Calculated properties

- NbTi2N3 (space group I4/mmm): DFT (r2SCAN) lattice parameter a 3.047 Å, c 12.89 Å, ρ_calc 6.401 g/cm3, average nearest-neighbor distance ⟨d_NN⟩ 2.110 Å
- B19 PtV: DFT-PBEsol lattice parameter a 4.353 Å, cell length b 2.669 Å, c 4.745 Å, ρ_calc 14.82 g/cm3, average nearest-neighbor distance ⟨d_NN⟩ 2.651 Å; vs measured: a = 4.413, b = 2.693, c = 4.767 Å (X-ray powder diffraction, on the paper's own axes)
- FeYSi (space group P4/nmm): DFT (r2SCAN) lattice parameter a 4.039 Å, c 6.462 Å, ρ_calc 5.446 g/cm3, average nearest-neighbor distance ⟨d_NN⟩ 2.495 Å; vs measured: c = 6.8 Å (powder)
- Zn2ScLa (space group Fm-3m): DFT (r2SCAN) lattice parameter a 7.141 Å, ρ_calc 5.738 g/cm3, average nearest-neighbor distance ⟨d_NN⟩ 3.092 Å
- ThCr2Si2-type Co2LaP2: DFT (r2SCAN) lattice parameter a 3.804 Å, c 11.02 Å, ρ_calc 6.639 g/cm3, average nearest-neighbor distance ⟨d_NN⟩ 2.391 Å, shortest center-to-vertex distance in the P coordination polyhedron 2.200 Å, d_max from P to its first coordination shell 2.200 Å; vs measured: a = 3.815, c = 11.04 Å
- YTeBr (space group Pmmn), -1% biaxial strain in the (001) plane: HSE06+D3 lattice parameter a 4.179 Å, cell length b 6.018 Å, c 8.316 Å, ρ_calc 4.707 g/cm3, average nearest-neighbor distance ⟨d_NN⟩ 2.874 Å, shortest center-to-vertex distance in the Y coordination polyhedron 2.802 Å
- SnAuPd4 (space group C2/m), +0.75% [001] uniaxial strain: DFT (r2SCAN) lattice parameter a 8.871 Å, cell length b 3.916 Å, c 5.856 Å, ρ_calc 12.73 g/cm3, average nearest-neighbor distance ⟨d_NN⟩ 2.790 Å, shortest center-to-vertex distance in the Au coordination polyhedron 2.814 Å
- ZnSiPSb (space group Cc), biaxial ε_∥ = -1.5%, (001) plane: DFT (r2SCAN) lattice parameter a 7.975 Å, cell length b 7.980 Å, c 6.827 Å, ρ_calc 4.562 g/cm3, average nearest-neighbor distance ⟨d_NN⟩ 2.362 Å, shortest center-to-vertex distance in the Si coordination polyhedron 2.273 Å
- Zn2BaCs2Se4 (space group C2/m): DFT (r2SCAN) lattice parameter a 17.07 Å, cell length b 4.355 Å, c 8.744 Å, ρ_calc 4.685 g/cm3, average nearest-neighbor distance ⟨d_NN⟩ 2.786 Å, lattice angle β of the conventional cell 112.1 °
- CaB2O4 (space group Cccm): DFT (r2SCAN) lattice parameter a 4.041 Å, cell length b 8.139 Å, c 8.173 Å, ρ_calc 3.106 g/cm3, average nearest-neighbor distance ⟨d_NN⟩ 1.611 Å; vs measured: CaB2O4 (calciborite, Pccn): density 2.87 g/cm³ (single crystal, X-ray density, X-ray diffraction)
- SnSiGe2 (space group P3m1), +4.5% [1-100] uniaxial strain: DFT (r2SCAN) lattice parameter a 4.261 Å, c 20.10 Å, ρ_calc 4.735 g/cm3, average nearest-neighbor distance ⟨d_NN⟩ 2.483 Å, shortest center-to-vertex distance in the Sn coordination polyhedron 2.596 Å, d_max from Sn to its first coordination shell 2.660 Å
- PdTi2N (space group R-3m): DFT (r2SCAN) lattice parameter a 2.957 Å, c 20.11 Å, ρ_calc 7.072 g/cm3, average nearest-neighbor distance ⟨d_NN⟩ 2.245 Å
- WB (space group P2_1/m): DFT (r2SCAN) lattice parameter a 3.159 Å, cell length b 3.096 Å, c 4.516 Å, ρ_calc 15.62 g/cm3, average nearest-neighbor distance ⟨d_NN⟩ 2.092 Å, average distance from W to its 7 nearest neighbors 2.354 Å; vs measured: WB (tetragonal, I41/amd): density 15.5 g/cm³
- Ga2AlP2Sb (space group I-4m2), at 3 GPa: DFT (r2SCAN) lattice parameter a 3.977 Å, c 16.76 Å, ρ_calc 4.385 g/cm3, average nearest-neighbor distance ⟨d_NN⟩ 2.402 Å, shortest center-to-vertex distance in the Sb coordination polyhedron 2.557 Å, d_max from Sb to its first coordination shell 2.557 Å
- ZrS2 (space group P2_1/m): DFT (r2SCAN) lattice parameter a 5.100 Å, cell length b 3.848 Å, c 6.595 Å, ρ_calc 4.190 g/cm3, average nearest-neighbor distance ⟨d_NN⟩ 2.573 Å, lattice angle β of the conventional cell 108.0 °; vs measured: ZrS2 (phase not stated): density 3.87 g/cm³ (hexagonal)
- Hg3Cd2STe4 (space group Cm): DFT (r2SCAN) lattice parameter a 23.68 Å, cell length b 4.559 Å, c 6.403 Å, ρ_calc 6.830 g/cm3, average nearest-neighbor distance ⟨d_NN⟩ 2.723 Å, lattice angle β of the conventional cell 105.6 °